DFT-PBEsol predicts that Li2MnV3O8 [P63mc] has a magnetic moment per atom of 0.57 μB per atom. PET-MAD-S 1.6+D3(BJ) (machine-learned potential) gives GaAlAsSb [R3m] (-2% biaxial strain in the (0001) plane) an atomic volume of 24.7 Å³/atom. PET-OMat-S+D3(BJ) (machine-learned potential) gives wurtzite InN [P63mc] (-2.25% biaxial strain in the (0001) plane) a lowest zone-center optical phonon frequency (negative if imaginary) of 76.36 cm^-1. HSE06@PBE predicts that orthorhombic ordered Cd₀.₇₅Zn₀.₂₅Te₀.₅Se₀.₅ [Amm2, no. 38] (-2.4% uniaxial strain along [001]) has a calculated lowest direct bandgap of 1.232 eV. DFT-PBE gives hexagonal ordered Mo₀.₅W₀.₅Ru₂Co [P-6m2, no. 187] (-1% biaxial strain in the (0001) plane) a cell parameter a of 2.706 Å, a c-axis length of 17.12 Å, a density ρ of 12.27 g/cm3, a nearest-neighbor distance averaged over all atoms of 2.603 Å, a distance from cobalt to the closest atom in its first coordination shell of 2.569 Å and a longest Co bond length in the first coordination shell of 2.706 Å. DFT-PBE predicts that monoclinic ordered In₀.₅Ga₀.₃₇₅Al₀.₁₂₅N [Pm, no. 6] (+2% biaxial strain in the (001) plane, other dimensions held) has a conduction-band effective mass of 0.06 m0. DFT-PBE gives La2MoN2O2 [P-6m2] (at 10 GPa) a calculated band gap of 0.00 eV. DFT (LDA) gives trigonal MgSnN₂ [P3m1, no. 156] (remark: doubtful; without LO-TO splitting) a top zone-centre optical mode of 674 cm^-1. DFT (r2SCAN) gives Sr2TiZrO6 [P4/mmm] a ΔEf of -3.48 eV atom⁻¹. DFT-PBEsol predicts that an atomically thin sheet of ordered WS₀.₅Se₁.₅ (remark: doubtful) has an EA of 3.74 eV. In the lab, unstrained TiO2 (P21/c) shows a volume of 8.68 Å³/atom (diffraction). PET-MAD-S 1.6 (machine-learned potential) gives baddeleyite TiO₂ (+1% biaxial strain in the (100) plane) (remark: doubtful) an atomic volume of 10.3 Å³/atom. PBE+D3(BJ) predicts that monoclinic ordered W₀.₇₅Mo₀.₂₅SSe [Pm, no. 6] (+0.75% uniaxial strain along [010]) (remark: doubtful) has a conduction-band effective mass of 0.65 m0. hybrid DFT (HSE06) predicts that a sheet of Sn2SiGeSe8 has a calculated lowest direct bandgap of 0.845 eV. PET-OMAD-S (machine-learned potential) predicts that tetragonal Ba₃TiO₅ [I4/mcm, no. 140] (at 16 GPa) has an atomic volume of 14.8 Å³/atom. DFT-PBE gives monoclinic ordered Mg₀.₂₅Cd₀.₂₅Zn₀.₅Te [Pm, no. 6] an atomic volume of 32.2 Å³/atom. DFT (r2SCAN) predicts that rhombohedral Ga₄C [R-3m, no. 166] (+1% biaxial strain in the (0001) plane) has a cell parameter a of 7.580 Å, a c-axis length of 17.06 Å, a density ρ of 5.122 g/cm3, a nearest-neighbor distance averaged over all atoms of 2.055 Å, a distance from gallium to the closest atom in its first coordination shell of 2.109 Å and a longest Ga bond length in the first coordination shell of 2.663 Å. DFT-PBEsol predicts that cubic ordered Si₀.₅Sn₀.₅ [Pm-3m, no. 221] has an atomic volume of 20.5 Å³/atom. When MgV2O4 (I41/amd) is measured, the ordered moment is 0.7 μB (for V, neutron diffraction). DFT-PBEsol predicts that tetragonal MgV₂O₄ [I4₁/amd, no. 141] (remark: doubtful: differences from other cells or methods may come from unequal k-meshes, smearings or other settings) has a largest atomic spin magnetic moment of 1.265 Bohr magnetons. DFT-PBEsol gives rhombohedral ordered Mg₀.₂Zn₀.₈S₀.₈Se₀.₂ [R3m, no. 160] (-0.75% uniaxial strain along [1-100]) an atomic volume of 21.0 Å³/atom. r2SCAN+rVV10 gives tetragonal ordered BaZr₀.₅Ti₀.₅O₃ [P4mm, no. 99] (remark: doubtful: it includes the strain energy of another functional's geometry) an energy difference ΔE with respect to the Fm-3m phase of 2.65 meV/atom. MACE-MPA-0 (machine-learned potential) gives Ge3Si [P-6m2] a ΔEf of 0.02 eV atom⁻¹. DFT-PBEsol gives hexagonal WMo₂C₃ [P-6m2, no. 187] (remark: without LO-TO splitting) a top zone-centre optical mode of 724 cm^-1. DFT-PBE predicts that orthorhombic Mg₇S₃Se₂Te₂ [Imm2, no. 44] has an atomic volume of 27.0 Å³/atom. DFT-PBEsol predicts that tetragonal TiNbCN [P4/mmm, no. 123] has a D(E) averaged from about 0.2 eV below to about 0.2 eV above EF of 0.372 states/eV per atom and an avg. Fermi velocity vF of 7.443 10⁵ m/s.